formula  symmetry  case  theory  remark  result  lab value
wurtzite GaP  P63mc  -  GGA-PBE  -  density ρ 4.008 g/cc; average nearest-neighbor distance 2.381 angstrom; length of lattice vector a 3.881 angstrom; unit-cell edge length c 6.396 angstrom; ⟨dNN⟩ (Ga site, 4-fold coordination) 2.384 angstrom  GaP (P63mc): a = 3.839, c = 6.34 Å (nanostructure, powder X-ray diffraction); GaP (cubic, F-43m): density = 4.138 g/cm³ (300 K)
V2SSe3  -  sheet  PW91  -  largest on-site spin moment 0.745 μ_B  -
ordered GaP0.5As0.5  Pmn21, no. 31  -  GGA-PBEsol  -  theoretical energy gap 1.0 eV  GaP0.5As0.5 (alloy, F-43m): band gap = 2.0 eV (300 K)
CsAgCrF6  Imma  -  PBE+U  -  length of lattice vector a 7.677 angstrom; b 7.757 angstrom; unit-cell edge length c 10.73 angstrom  -
Pb2MgSe2Te  P-3m1, no. 164  +1.6% [0001] uniaxial strain  PET-MAD-S 1.6 (machine-learned potential)  -  total energy per atom referenced to zero strain 1.258 meV/atom; uniaxial stress σ (positive in tension) 0.912 GPa  -
Mg3PAs  Pmm2, no. 25  -  r²SCAN  doubtful  hole conductivity effective mass (directional harmonic mean) 0.415 m_e  -
ordered AlP0.8Sb0.2  Imm2, no. 44  in the Ga5P4Sb lattice  revPBE+D3(BJ)  -  theoretical direct gap Eg,dir 0.640 eV  -
TlCoTiO4  Pnma  -  PBE+U  -  net magnetic moment μ 0.0 μB per atom  -